Computed values

PBEsol predicts that anatase TiO2 with 1 Hf for Ti in 8 formula units ((101) film at -2% biaxial strain, space group Cm, the ideal anatase cell's axes) (remark: not checked against measurements) has a lattice constant a of 3.837 Å, a lattice constant b of 3.719 Å, a lattice constant c of 9.634 Å, a volume per formula unit of 34.34 Å³ and a largest deviation of a cell angle from 90° of 2.5 degrees.
LDA gives Ca/Ta co-substituted GaN in the layered hexagonal phase, kept flat, with cation-site fractions of 8.33% and 4.17%, respectively (no applied stress, one SQS realization with cell contents Ga42Ca4Ta2N48) (remark: not checked against measurements) a lattice constant a of 3.352 Å and a lattice constant c of 4.630 Å.
LDA predicts that planar-constrained hexagonal h-AlN with 8.33% of the cations replaced by In (no applied stress, one SQS realization with cell contents Al44In4N48) (remark: not checked against measurements) has a lattice constant a of 3.309 Å and a lattice constant c of 4.198 Å.
r2SCAN+rVV10 gives cerium-doped HfO2 in the polar Pca2_1 phase, Ce on 12.5% of cation sites ((001) film, 0% biaxial strain, one Hf28Ce4O64 SQS) (remark: not checked against measurements) a lattice constant a of 5.272 Å, a lattice constant b of 5.073 Å and a lattice constant c of 5.105 Å.
r2SCAN predicts that planar-constrained hexagonal h-GaN with 16.7% of the cations replaced by Sc (in-plane cell vectors of the wurtzite phase's (0001) plane scaled by 0% biaxial strain, one special quasi-random Ga40Sc8N48 cell) (remark: not checked against measurements) has a lattice constant a of 3.242 Å and a lattice constant c of 5.004 Å.
r2SCAN+rVV10 predicts that planar-constrained hexagonal h-ZnO with 50% of the cations replaced by Mg (in-plane cell vectors of the wurtzite phase's (0001) plane scaled by -3% biaxial strain, one special quasi-random Zn24Mg24O48 cell) (remark: not checked against measurements) has a lattice constant a of 3.150 Å and a lattice constant c of 5.173 Å.
PBEsol gives TiO2 in the anatase structure with O-site substitution of 1 S per 8 f.u. (stress-free, space group P1, the ideal anatase cell's axes a ≤ b) (remark: not checked against measurements; functionals give different space groups) a lattice constant a of 3.777 Å, a lattice constant b of 3.839 Å, a lattice constant c of 9.674 Å, a volume per formula unit of 35.07 Å³ and a largest deviation of a cell angle from 90° of 1.0 degrees.
r2SCAN predicts that intermetallic SrPtIn4 (#63) (cell edges ordered a < c < b) has a lattice constant a of 4.575 Å, a lattice constant b of 17.150 Å and a lattice constant c of 7.532 Å.
PBEsol predicts that wurtzite AlN with La on 16.7% of the cation sites ((0001) film at +2% biaxial strain, one quasi-random Al40La8N48 cell) (remark: not checked against measurements) has a lattice constant a of 3.316 Å and a lattice constant c of 5.109 Å.
r2SCAN+rVV10 predicts that Sc-substituted wurtzite AlN (27.1% cation-site substitution) ((0001) film, 0% biaxial strain, one Al35Sc13N48 SQS) (remark: not checked against measurements) has a lattice constant a of 3.229 Å and a lattice constant c of 5.007 Å.
LDA gives polar orthorhombic (Pca21) ZrO2 with Mg on 3.12% of the cation sites and compensating vacancies on 1.56% of the O sites ((001) film, -2% biaxial strain, one Zr31MgO63 SQS) (remark: not checked against measurements) a lattice constant a of 5.099 Å, a lattice constant b of 4.914 Å and a lattice constant c of 5.115 Å.
When Al3Y (P63/mmc) is measured, a = 6.276, c = 4.582 Å. r2SCAN gives alpha-Al3Y a lattice constant a of 6.297 Å and a lattice constant c of 4.571 Å.
r2SCAN gives Ca-Ta co-doped wurtzite GaN with 4.17% Ca and 2.08% Ta on the cation sites (no applied stress, one SQS realization with cell contents Ga45Ca2TaN48) (remark: not checked against measurements) a lattice constant a of 3.215 Å and a lattice constant c of 5.214 Å.
PBEsol gives planar-constrained hexagonal h-GaN with 8.33% of the cations replaced by Y (in-plane cell vectors of the wurtzite phase's (0001) plane scaled by -3% biaxial strain, one special quasi-random Ga44Y4N48 cell) (remark: not checked against measurements) a lattice constant a of 3.139 Å and a lattice constant c of 5.854 Å.
r2SCAN+rVV10 gives vacancy-compensated Zr-doped Al0.75Sc0.25N in the layered hexagonal phase, kept flat, with 12.5% Zr and 4.17% vacancies per cation site (no applied stress, one SQS realization with cell contents Al28Sc12Zr6N48) (remark: not checked against measurements) a lattice constant a of 3.458 Å and a lattice constant c of 4.360 Å.
LDA gives Mg/Zr co-substituted GaN in the layered hexagonal phase, kept flat, with cation-site fractions of 16.7% and 16.7%, respectively (no applied stress, one SQS realization with cell contents Ga32Mg8Zr8N48) (remark: not checked against measurements) a lattice constant a of 3.407 Å and a lattice constant c of 4.554 Å.